Calculated properties

[WC] Rb₃LaCl₆ (space group R3̄): cell volume per atom = 37.1 Å³/atom
[HSEsol] Hf₄CO (space group P2/m): cell volume per atom = 15.5 Å³/atom
[PET-OMat-S (machine-learned potential)] Ta₂PtPd (space group Cmmm), biaxially strained by +1.5% in the (001) plane: cell volume per atom = 16.8 Å³/atom
[mBEEF] NbTiSi (space group P6̄2m): cell volume per atom = 15.6 Å³/atom
[PBEsol] Ti3C2Ge (space group P63/mmc), -1.6% biaxial strain in the (0001) plane: cell volume per atom = 11.7 Å³/atom
[MS0] Al₃PAsSb (space group Imm2): cell volume per atom = 24.3 Å³/atom
[r²SCAN+D3(BJ)] SnWMoS₆ (space group Cm), +1% [010] uniaxial strain: cell volume per atom = 19.8 Å³/atom
[r²SCAN] halite (NaCl): cell volume per atom = 21.8 Å³/atom; vs measured: volume = 22.43 Å³/atom (diffraction)